Computed values

| compound | symmetry | case | method | remark | result | experimental value |
|---|---|---|---|---|---|---|
| VPt5 | Cmmm | - | PBEsol+SOC | - | magnetic moment 0.11 μB/atom | - |
| CGe<sub>2</sub>Si<sub>5</sub> | P3m1, trigonal | - | HSE06 | - | volume 18.4 Å³/atom | - |
| In<sub>2</sub>Al<sub>3</sub>As<sub>3</sub>P<sub>2</sub> | Imm2, orthorhombic | P = 4 GPa | r2SCAN+D3(BJ) | - | calculated band gap 1.51 eV | - |
| Sc<sub>2</sub>RuIr | Cmmm, orthorhombic | - | HISS | - | volume 16.2 Å³/atom | - |
| Ga<sub>2</sub>O<sub>3</sub> | R3m, rhombohedral | - | MACE-MPA-0 (machine-learned potential) | - | formation energy -1.93 eV/atom | Ga2O3 (C2/m): formation enthalpy -1080 kJ/mol (298 K) |
| SrCaNI | P6<sub>3</sub>mc, hexagonal | - | r2SCAN | without LO-TO splitting | highest zone-center phonon 444 cm-1 | - |
| Rb<sub>2</sub>NaRhH<sub>6</sub> | P-3m1, trigonal | - | PBEsol | - | volume 17.6 Å³/atom | - |
| LiNbO3-type ZnTiO3 | R3c | - | HSE06 | - | formation energy -2.54 eV/atom | ZnTiO3 (R-3): formation enthalpy -309.1 kcal/mol (298 K) |
| KAgO2 | Pmmm | - | HSE06 | - | volume 16.1 Å³/atom | - |
| ScSb | P6<sub>3</sub>/mmc, hexagonal | P = 2 GPa | HSEsol | - | density of states within about 0.2 eV of the Fermi level 0.155 states/eV per atom; mean Fermi velocity 5.957 10⁵ m/s | - |
| double perovskite Ca<sub>3</sub>WO<sub>6</sub> | - | - | PET-MAD-S 1.6 (machine-learned potential) | - | volume 12.8 Å³/atom | volume 12.91 Å³/atom (diffraction) |
| trigonal LiLaSe2 | No. 164 | - | PBEsol | - | hole mass (harmonic mean over directions) 0.573 m_e; shear modulus (Hill average) 17.06 GPa; Young's modulus (Hill average) 44.00 GPa; elastic constant C11 78.65 GPa; elastic constant C12 26.94 GPa | - |
| Mg<sub>3</sub>BeSe<sub>4</sub> | P-43m, cubic | - | r2SCAN | - | hole mass (harmonic mean over directions) 0.572 m_e; highest zone-centre vibration of the computed cell 431.6 cm⁻¹; energy of mixing from MgSe and BeSe in the F-43m structure 46.38 meV/atom | - |
| Sc<sub>3</sub>In<sub>3</sub>Ga<sub>2</sub>N<sub>8</sub> | P2/m, monoclinic | biaxially strained by +2.4% in the (010) plane | PBEsol | without LO-TO splitting | highest zone-center phonon 599 cm-1 | - |
| TiWNi<sub>2</sub>Zn<sub>2</sub> | P-3m1, trigonal | - | SevenNet-0 (machine-learned potential) | - | lowest optical phonon at the zone centre (negative if imaginary) 73.18 cm⁻¹ | - |
| Ta<sub>2</sub>NbVN<sub>4</sub> | P4mm, tetragonal | - | vdW-DF-cx | not the ground state; doubtful | density of states within about 0.2 eV of the Fermi level 0.574 states/eV per atom | - |